Computed values

With GGA-PBEsol, we obtain for 3C-SiC (under uniaxial strain of -1.2% in the [001] direction) a softest optical mode frequency at q = 0 (negative if unstable) of 789.2 cm^-1, a direction-averaged optical dielectric constant of 7.058, a n_∞ (orientational average) of 2.657 and a signed birefringence (n_ε − n_ω) of -0.011. Experimentally, unstrained SiC (3C, F-43m) has an electronic permittivity of 6.38 (298 K) and a refractive index of 2.64 (at 620 nm, 293 K). Experimentally, unstrained SiC (hexagonal (synthetic moissanite), P63mc) has a size of the birefringence of 0.043 (single crystal, at 589 nm).
Calculations on Cr2O3 in R-3c, no. 167 ([11-20] axis strained by +2.25%, remaining dimensions unchanged) with rigid-ion Morse (force field) yield a strain energy E_s of 5.962 meV atom⁻¹ and a uniaxial stress σ (positive in tension) of 8.536 GPa.
With EAM (force field), we obtain for NiPtCoFe in Pmmm, no. 47 (+2.4% equibiaxial strain in (010)) a mean atomic volume of 11.8 Å³/atom.
Calculations on AlGd2NdO6 in Cmc21, no. 36 with PBE+U yield a ΔE_f of -3.76 eV atom⁻¹.
With HSE06, we obtain for ordered Sn0.375Si0.625 in Cmm2, no. 35 (under uniaxial strain of +1% in the [100] direction) a theoretical direct band gap of 0.386 eV.
With MACE-MPA-0 (machine-learned potential), we obtain for Nb2Hf3C5 in R-3m, no. 166 (+0.8% equibiaxial strain in (0001)) a strain energy E_s of 2.753 meV atom⁻¹ and an average in-plane stress (σ_xx + σ_yy)/2 (tensile > 0) of 4.535 GPa.
With PW91, we obtain for w-BN in P63mc, no. 186 a mean atomic volume of 6.0 Å³/atom. Experiment gives BN (F-43m) a volume of 5.91 Å³/atom (diffraction).
With LDA, we obtain for YSc2GaN4 in C2/m a theoretical direct band gap of 1.071 eV.
With GGA-PBEsol, we obtain for In2Sc2YN5 in R-3m, no. 166 a theoretical direct band gap of 1.761 eV.
With GGA-PBE, we obtain for Fe3CrCo2O8 in R-3m, no. 166 (+0.75% equibiaxial strain in (0001)) a magnetization M of 0.65 μB/atom. As measured, unstrained CoFe1.5Cr0.5O4 (alloy, Fd-3m) has a saturation moment per atom of 0.416 μB (5 K, SQUID hysteresis loop to 5 T).
With GGA-PBE, we obtain for PbGaTa6 in Pm-3, no. 200 a ΔE_f of 0.12 eV atom⁻¹.
With GGA-PBEsol, we obtain for Te4Se5 in P1, no. 1 a longest Te bond length in the first coordination shell of 3.268 Å.
With GGA-PBEsol, we obtain for Ti3Al4 in C2/m a volumetric mass density of 3.756 g/cm^3, a nearest-neighbor distance averaged over all atoms of 2.705 Å, a unit-cell parameter a of 9.450 Å, a cell length b of 4.192 Å, a cell parameter along the c axis of 5.614 Å and a β angle of the conventional unit cell of 90.34 degrees.
Calculations on ordered ZrSSe0.5Te0.5 in P3m1, no. 156 with LDA yield a ΔE_f of -1.23 eV atom⁻¹.
Calculations on a freestanding sheet of MoW2Te2SSe3 (ε_biax = +1.5% in plane) with SCAN (remark: doubtful) yield an E_vac − E_VBM of 5.19 eV.
Calculations on ordered CdS0.5Se0.5 in P-6m2, no. 187 (+1.2% equibiaxial strain in (0001)) with r²SCAN yield a strain energy E_s of 2.185 meV atom⁻¹ and an average in-plane stress (σ_xx + σ_yy)/2 (tensile > 0) of 1.468 GPa.